First-principles data

When RbMoF6 (R-3) is calculated with r2SCAN (remark: without LO-TO splitting), the highest zone-center phonon is 670 cm⁻¹. In the lab, SiS2 (I-42d) at ambient pressure shows a volume of 21.34 Å³/atom (diffraction). When SiS2 (P3221) (at 4.5 GPa) is calculated with PET-OMAD-S (machine-learned potential), the volume is 18.9 Å³ per atom. We ran HSE06 on Rh2In2Sn (P-3m1) and found that its elastic constant C33 is 230.7 GPa, its elastic constant C44 is 57.74 GPa, its Poisson's ratio (Hill average) is 0.317, its longitudinal speed of sound in a polycrystal is 4.697 km/s, its transverse speed of sound in a polycrystal is 2.434 km/s and its elastic Debye temperature is 304.1 K. We ran HSE12s on La2AgSi (Fm-3m) and found that its calculated band gap is 0.00 eV. We ran LDA on PtAu3 (P4/mmm) and found that its density of states within about 0.2 eV of the Fermi level is 0.417 states/eV per atom and its mean Fermi velocity is 7.923 10⁵ m/s. When Al2PAs (R-3m) (on the lattice of Ga2PAs) is calculated with HSE06, the calculated band gap is 0.84 eV. When CdSiN2 (I-4m2) is calculated with HISS (remark: doubtful), the calculated smallest direct gap is 2.309 eV. When SrGa2Se2Te2 (Cccm) is calculated with HISS, the calculated smallest direct gap is 2.233 eV, the hole mass (harmonic mean over directions) is 0.579 m_e, the shear modulus (Hill average) is 16.73 GPa, the Young's modulus (Hill average) is 42.21 GPa, the Poisson's ratio (Hill average) is 0.262 and the longitudinal speed of sound in a polycrystal is 3.223 km/s. We ran r2SCAN+SOC on SrMgCu2Zn2 (P-3m1) and found that its volume is 19.4 Å³ per atom. We ran r2SCAN on Y3FeNi2 (P4/mmm) and found that its lowest optical phonon at the zone centre (negative if imaginary) is 68.96 cm⁻¹. We ran r2SCAN+SOC on cobalt aluminide (P2_13) and found that its volume is 11.8 Å³ per atom. When Mg3ZnSi2O8 (Cm) is calculated with HSE06+BSE, the binding energy of the lowest direct exciton is 0.672 eV and the refractive index at 589 nm with excitons is 1.852. Experimentally, Ag3Sb (phase not stated) has a band gap of 0 eV (metallic, no gap). We ran r2SCAN-L on Ag3Sb (Pmmn) and found that its calculated band gap is 0.00 eV. When Ni2CuAl3 (Cmmm) is calculated with PBEsol+DMFT, the largest lasting moment of a d shell in the paramagnet is 0.023 μB, the largest instantaneous moment of a d shell is 0.922 μB and the mass enhancement of the quasiparticles is 1.101. When K3RbGe2As4 (Cm) (+1% uniaxial strain along [100]) is calculated with PBEsol, the calculated band gap is 0.81 eV. When W2C3 (P63/mmc) is calculated with vdW-DF-cx, the volume is 9.6 Å³ per atom. When Sc2In2AlN5 (R-3m) is calculated with r2SCAN, the lattice constant a is 3.183 Å, the lattice constant c is 38.67 Å, the density is 6.117 g/cm³, the mean distance to the nearest neighbour is 2.227 Å, the shortest distance from In to its first shell of neighbours is 2.294 Å and the longest distance from In to its first shell of neighbours is 2.299 Å. We ran SCAN on NaAlO2 (P63/mmc) (on the lattice of AgAlO2) and found that its hole mass (harmonic mean over directions) is 1.091 m_e. As measured, unstrained GeBi2Te4 (R-3m) has a volume of 29.61 Å³/atom (diffraction). When GeBi2Te4 (R-3m) (-0.5% uniaxial strain along [0001]) is calculated with rVV10, the volume is 33.8 Å³ per atom. When Y6BiO12 (R-3) (-0.8% uniaxial strain along [0001]) is calculated with PBEsol, the density of states within about 0.4 eV of the Fermi level is 0.574 states/eV per atom, the energy relative to the unstrained cell is 0.562 meV/atom and the uniaxial stress, positive in tension is -1.659 GPa. When PdNi2Al (P4/mmm) (at a pressure of 7.5 GPa) is calculated with PET-OMat-S (machine-learned potential) (remark: without LO-TO splitting), the highest zone-center phonon is 326 cm⁻¹. We ran PBEsol+DMFT on NbPt2Se4Te2 (C2/m) and found that its calculated band gap is 0.00 eV. When Zr4P2Se3S (Pm) (uniaxial [100] strain of -0.75%) is calculated with r2SCAN (remark: doubtful), the density of states within about 0.2 eV of the Fermi level is 0.337 states/eV per atom. We ran Stillinger-Weber (force field) on Zn7Se2S4Te (Cm) and found that its volume is 22.1 Å³ per atom.